Simulation summary

## AgCd2GaS4 (space group Pmn21)
DFT-r2SCAN results
volume: 23.5 Å³ per atom
lab value: volume 23.30 Å³/atom (293 K, diffraction)

## Al1 F6 Na3 (space group Fm-3m, cubic)
DFT-r2SCAN results
density: 2.87 g/cm³
energy above competing phases: 68 meV/atom
cohesive energy: 4.54 eV/atom
lab value: density 2.77 g/cm³ (cubic, high-temperature cubic form, X-ray)

## Cd1 S1 (space group I4_1md, tetragonal)
DFT-PBE results
volume: 21.1 Å³ per atom
lab value: Cd1 S1 (F-43m): volume 24.81 Å³/atom (diffraction)

## Bi2ScGaO6 (space group R3)
r2SCAN+rVV10 results
energy of formation: -2.17 eV per atom

## I1 O1 Tl3 (space group Pm-3m, cubic)
r2SCAN+rVV10 results
density: 8.64 g/cm³
cohesive energy: 2.74 eV/atom
states at Fermi level: 0.228 per eV per atom

## As2 K5 N9 O4 (space group P1, triclinic)
DFT-HSE06 results
computed least direct gap: 5.04 eV

## Cl8 Cu2 Na5 (space group Immm, orthorhombic)
r2SCAN+rVV10 results
energy of formation: -1.64 eV per atom

## Ir1 Sb1 Te1 (space group P2_13, cubic)
r2SCAN+rVV10 results
energy of formation: -0.49 eV per atom

## C3 Lu4 (space group I-43d, cubic)
DFT-r2SCAN results
density: 11.16 g/cm³
energy above competing phases: -8 meV/atom
cohesive energy: 6.24 eV/atom

## Br3 C1 Y3 (space group R-3, rhombohedral)
r2SCAN+rVV10 results
remark: the magnetic order is undecided
net moment: 0.08 μB per atom

## Li7 Rh1 (space group Fmm2, orthorhombic)
DFT-r2SCAN results
volume: 16.1 Å³ per atom

## B10 Ho3 W2 (space group P6/mmm, hexagonal)
DFT-PBE results
shear modulus: 193 GPa
Young's modulus: 451 GPa

## Li2 Pt1 S2 (space group C2/m, monoclinic)
r2SCAN+D4 results
computed least direct gap: 1.72 eV

## B2 Lu1 Ni2 Rh1 (space group Imma, orthorhombic)
DFT-r2SCAN results
volume: 11.2 Å³ per atom

## UAuAl (space group Pnma)
DFT-r2SCAN results
energy of formation: -0.43 eV per atom

## Co1 Mn1 P1 (space group P-62m, hexagonal)
PBE with spin-orbit coupling in second variation results
orbital moment of the most magnetic atom in PBE: 0.010 μB

## Ta4Rh5Sb5 (space group I-4)
DFT-HSE06 results
computed least direct gap: 1.99 eV

## Ba1 La1 O1 Sb1 (space group P4/nmm, tetragonal)
r2SCAN+rVV10 results
net moment: 0.00 μB per atom

## Au1 Ba2 Ca3 Sb3 (space group P6_3cm, hexagonal)
DFT-r2SCAN results
volume: 33.9 Å³ per atom

## Cd1 Fe1 In1 S4 (space group P3m1, trigonal)
DFT-r2SCAN results
net moment: 0.00 μB per atom

## Li3 O4 V1 (space group P-43m, cubic)
DFT-r2SCAN results
energy of formation: -2.53 eV per atom

## pyroxene NaGe2VO6
r2SCAN+U results
density: 4.52 g/cm³

## B6 Cr1 Eu1 Ta1 (space group Imm2, orthorhombic)
DFT-r2SCAN results
bulk modulus: 202 GPa

## Au1 Ga1 O2 (space group I4_1/a, tetragonal)
DFT-HSE06 results
computed least direct gap: 0.85 eV